Simulation summary

| compound | space group | system | functional | remark | result | experiment |
|---|---|---|---|---|---|---|
| Sc4CSeS | Imma, #74 | - | r2SCAN | - | average volume per atom 19.6 Å3/atom | - |
| ZnTe | P6422 | -3% biaxial strain in the (10-10) plane, other dimensions held | r2SCANh | - | calculated E_gap 1.59 eV | unstrained ZnTe (F-43m): band gap = 2.39 eV (2 K) |
| CaCoNiSn2 | I-4m2, #119 | - | r2SCAN | without LO-TO splitting | highest-frequency Γ mode without LO–TO splitting 241 cm⁻¹ | - |
| V6CrRu | Cmmm | - | SevenNet-l3i5 (machine-learned potential) | - | isotropic shear modulus μ (Hill approximation) 54.40 GPa; Young's modulus (Voigt–Reuss–Hill average) 149.8 GPa; Poisson's ratio (Hill) 0.377; longitudinal wave speed c_L in a polycrystal 6.184 km s⁻¹; S-wave velocity of the polycrystalline material 2.750 km s⁻¹; elastic Debye temperature θ_D 390.6 K | - |